willemite-II silicon nitride (at p = 15 GPa) was studied in HSE06@PBE, where its theoretical energy gap equals 5.65 eV. When Si3N4 (amorphous) at ambient pressure is measured, the band gap is 5.0 eV (approximate value).

TaSn2S5Se in P3m1 was studied in LDA, where its theoretical energy gap equals 0.00 eV.

IrNiCu2 in Pmm2 was studied in PBEsol, where its theoretical energy gap equals 0.00 eV.

ordered Ge0.25Si0.75 in R3m (-2.4% biaxial strain parallel to (0001)) was studied in GW (G0W0 from PBE), where its theoretical energy gap equals 0.76 eV.

boron nitride in P6_3/mmc (+3.6% biaxial strain parallel to (0001)) was studied in GW (G0W0 from PBEsol), where its theoretical energy gap equals 4.84 eV. In the lab, unstrained BN (hexagonal, P63/mmc) shows a band gap of 6.5 eV (approximate value).

zincblende zinc sulphide in F-43m was studied in GLLB-SC, where its theoretical energy gap equals 3.74 eV. As measured, ZnS (F-43m) has a band gap of 3.68 eV (zincblende, 300 K).

TiTa2Si6 in C222 (under uniaxial strain of -0.8% in the [100] direction) was studied in PBEsol, where its theoretical energy gap equals 0.00 eV.

double perovskite cesium silver indium bromide (at p = 6 GPa) was studied in PBE0, where its theoretical energy gap equals 1.80 eV. When Cs2AgInBr6 (Fm-3m) at ambient pressure is measured, the optical gap is 2.36 eV (powder, diffuse reflectance).